Calculated properties

CsK₄I₅ (Immm) / r2SCAN+rVV10 / electron effective mass along a: 0.35 m_0 / electron effective mass along b: 0.35 m_0 / c-axis electron effective mass: 0.36 m_0
SrCa2YAu4 (R-3m) / r2SCAN / C_abs/V of a small sphere in water (400–700 nm): 35 μm²/μm³ / C_abs/V of a small sphere in water (700–1350 nm): 5.4 μm²/μm³
Zn4B6O13 (I-43m) / HSE06 / theoretical energy gap: 5.48 eV; vs experiment: band gap = 5.71 eV (UV cutoff edge in transmission)
TaCoZn (Cmcm) / r2SCAN / interband ε2 at 3 eV: 20 / interband ε2 at 5 eV: 11
Mg30AlVO32 (P4/mmm) / r2SCAN+U / Fermi-level DOS projected onto Al 3p orbitals (per eV per Al atom): 0.008 / Fermi-level DOS projected onto V 3d orbitals (per eV per V atom): 0.061 / Fermi-level DOS projected onto O 2p orbitals (per eV per O atom): 0.006
Zn₂(O₂)F₄ (C2/m) / r2SCAN+rVV10 / shear modulus of elasticity: 15.4 GPa / elastic modulus: 40.0 GPa / Poisson's ratio (μ): 0.30 / density ρ: 3.93 g/cc / bulk modulus (K): 24.5 GPa / elastic anisotropy index Aᵁ: 5.0
ScRh₄CuIn₂ (P4/mmm) / r2SCAN / C_abs/V of a small sphere in water (400–700 nm): 14 μm²/μm³ / C_abs/V of a small sphere in water (700–1350 nm): 5.0 μm²/μm³
Ag₂Zn₄Al₃ (C2/m) / r2SCAN / CIELAB lightness L*: 91 / a* coordinate in CIELAB color space: 1 / CIELAB b*: -2 / metric chroma C*ab: 2
ZnMoO₄ (P-1) / r2SCAN with spin–orbit coupling / SOC-induced valence-band spin splitting: 0.00 meV / coefficient α of the SOC-induced valence-band spin splitting: 0.00 eV Å / conduction-band spin splitting Δc: 0.00 meV / spin-splitting coefficient α for conduction electrons: 0.00 eV Å
BaLa₂CoS₅ (I4/mcm) / r2SCAN / abs(CQ) for La: 22.8 MHz / La NQR frequency ν_NQR (highest line): 4.82 MHz / EFG tensor eigenvalue Vzz for Co: -4.11 ×10²¹ V/m² / asymmetry parameter of the electric field gradient at Co: 0.00 / abs(CQ) for Co: 41.7 MHz / Co NQR frequency ν_NQR (highest line): 8.95 MHz
K2CdBrCl3 (Immm) / r2SCAN+rVV10 / cell volume per atom: 31.1 Å3/atom
MgTiAu2 (Fm-3m), 197Au Mössbauer spectrum / r2SCAN / quadrupole splitting (QS) at the Au site: 0.00 mm/s
Mg₂Pd₄Pt₂P (I4/mmm) / r2SCAN / real part of the dielectric function at 633 nm: -7.0 / imaginary dielectric function ε2(633 nm): 15
ZnScInSe₃ (Cmcm) / r2SCAN+rVV10 / m*h,∥c: 0.46 m_0 / effective mass of holes in the a direction: 1.2 m_0 / hole eff. mass (b direction): 1.3 m_0
MgPdAgAl (F-43m) / r2SCAN / formation energy: -0.50 eV atom⁻¹
Y₃Cu₄P₄O₂ (I4/mmm) / r2SCAN / abs(CQ) for O: 0.754 MHz / O NQR frequency ν_NQR (highest line): 0.226 MHz
C₁₄H₁₈O₃ (P1) / r2SCAN+rVV10 / valence-band separation Ev1 − Ev2: 0.07 eV
YRh2Sn (Fm-3m) / r2SCAN / wavelength of the dip in R(λ): 530 nm / reflectance at the local minimum of the reflection spectrum: 39 %
Mg₃Ni₂In₇ (Cmmm) / r2SCAN / intraband plasma frequency: 6.20 eV / rms band velocity at the Fermi level: 8.84 ×10⁵ m/s / λ × ρ0: 11.9 ×10⁻¹⁶ Ω m² / minimum plasma frequency: 5.73 eV / maximum Drude plasma frequency: 6.60 eV / best-axis ρλ: 10.8 ×10⁻¹⁶ Ω m²
CaSbF₅ (Pbcm) / r2SCAN shifted to the HSE06 gap / photon energy hν at the 1 per micron onset of direct absorption: 6.29 eV / theoretical absorption onset energy minus bandgap: 0.14 eV / photon energy hν at the 10 per micron onset of direct absorption: 6.49 eV / direct-transition absorption coefficient α(589 nm): 0.00 per μm / η_max of an ideal 0.5 μm thick solar cell (direct transitions only): 0.0 %
CaPdIrO6 (P-31c) / r2SCAN / average Bader volume of Ca: 12.3 Å^3 / average Bader volume of Pd: 10.9 Å^3 / average Bader volume of Ir: 10.8 Å^3 / average Bader volume of O: 13.5 Å^3
Ni₃CuGa₂ (P-3m1) / r2SCAN / EFG tensor eigenvalue Vzz for Cu: -0.22 ×10²¹ V/m² / asymmetry parameter of the electric field gradient at Cu: 0.00 / abs(CQ) for Cu: 1.17 MHz / Cu NQR frequency ν_NQR (highest line): 0.587 MHz
FrKAt₂ (R-3m) / r2SCAN shifted to the HSE06 gap with spin–orbit coupling / photon energy hν at the 1 per micron onset of direct absorption: 2.96 eV / theoretical absorption onset energy minus bandgap: 0.03 eV / photon energy hν at the 10 per micron onset of direct absorption: 4.29 eV / direct-transition absorption coefficient α(589 nm): 0.00 per μm / η_max of an ideal 0.5 μm thick solar cell (direct transitions only): 4.9 %
Ba₂Br₃Cl (Pn-3m) / r2SCAN with spin–orbit coupling / spin-orbit splitting energy Δ0 of the valence band: 0.014 eV / SOC-induced valence-band spin splitting: 0.00 meV / coefficient α of the SOC-induced valence-band spin splitting: 0.00 eV Å / conduction-band spin splitting Δc: 0.00 meV / spin-splitting coefficient α for conduction electrons: 0.00 eV Å